Simulation summary

Calculations on N2 Ta1 W1 (Pmm2) with vdW-DF2 yield a volume of 11.3 Å³/atom.
With PET-MAD-S 1.6 (machine-learned potential), we obtain for NiAs-type BeTe (P63/mmc) a volume of 19.5 Å³/atom.
With GFN1-xTB (tight binding), we obtain for Mo2 S8 V1 W1 (Imm2) (-2.4% biaxial strain in the (010) plane) (remark: doubtful: it relaxed to a cell whose proportions differ from the given one's by over 8%) a volume of 16.2 Å³/atom.
With PBEsol, we obtain for Li2 Nb1 O6 Ta1 (R3) (-1.5% biaxial strain in the (11-20) plane) a volume of 10.3 Å³/atom.
With RPBE, we obtain for c-BAs (-2.4% biaxial strain in the (001) plane) a volume of 13.9 Å³/atom. Experiment gives unstrained BAs (F-43m) a volume of 13.63 Å³/atom (diffraction).
With PBEsol, we obtain for Nb3Co3GeSi2 (P-6) a volume of 13.4 Å³/atom.
Calculations on SnGe2Si2 (R3m) (at 1 GPa) with MACE-MPA-0 (machine-learned potential) yield a volume of 24.0 Å³/atom.
Calculations on Cu2 In1 O4 Sc1 (P2/m) (+1% biaxial strain in the (001) plane) with PBE yield a volume of 13.9 Å³/atom.
Calculations on 8H-ZnS with r2SCAN yield a volume of 19.6 Å³/atom. Measurements on it find a volume of 19.71 Å³/atom (8-layer polytype, diffraction).
With CHGNet 0.3.0 (machine-learned potential), we obtain for Mo2SiGe3 (Pm) (at 15 GPa) a volume of 14.4 Å³/atom.
Calculations on ScTi4AlN2 (P-6m2) with MACE-MPA-0 (machine-learned potential) yield a volume of 14.2 Å³/atom.
Calculations on O6 Pb2 Ti1 Zr1 (Pmm2) with MACE-MPA-0 (machine-learned potential) (remark: doubtful: it relaxed to a cell whose proportions differ from the given one's by over 8%) yield a volume of 14.7 Å³/atom.
Calculations on Ge1 O3 Ti1 (R-3) with LDA yield a volume of 13.1 Å³/atom.
With PBEsol, we obtain for Hf1 O9 Pb3 Ti2 (Cmmm) (at 6 GPa) a volume of 12.3 Å³/atom.
With LDA, we obtain for ordered HgS0.5Se0.5 (P-4m2) a volume of 26.4 Å³/atom.
With MACE-MPA-0 (machine-learned potential), we obtain for Pb1 Se1 Sn1 Te1 (P4/mmm) a volume of 31.8 Å³/atom.
With PBE+D3(BJ), we obtain for WC-type MoN (P-6m2) a volume of 10.0 Å³/atom. Measurements on MoN (P63mc) find a volume of 10.01 Å³/atom (diffraction).
With r2SCAN, we obtain for spinel MgSc2S4 (started as Fd-3m) a volume of 21.7 Å³/atom. When MgSc2S4 (Fd-3m) is measured, the volume is 21.43 Å³/atom (diffraction).
Calculations on C6 Mo1 Si2 Ti3 (C2) (-2% biaxial strain in the (001) plane) with SevenNet-0 (machine-learned potential) yield a volume of 11.9 Å³/atom.
With PBEsol, we obtain for Al2 N1 P1 (R3m) (+0.5% uniaxial strain along [1-100]) a volume of 15.0 Å³/atom.
With PBEsol, we obtain for Ag1 Rh1 (Cmmm) a volume of 15.1 Å³/atom.
Calculations on ordered Si1.5Ge0.5Ta (F222) with PBE yield a volume of 16.6 Å³/atom.
With MACE-MPA-0+D3(BJ) (machine-learned potential), we obtain for LaAlO3 (P3m1) a volume of 13.1 Å³/atom. Experimentally, LaAlO3 (Pm-3m) has a volume of 11.11 Å³/atom (diffraction).
Calculations on wurtzite Si0.5Ge0.5 (at 4 GPa) with PET-OMat-S (machine-learned potential) yield a volume of 20.9 Å³/atom.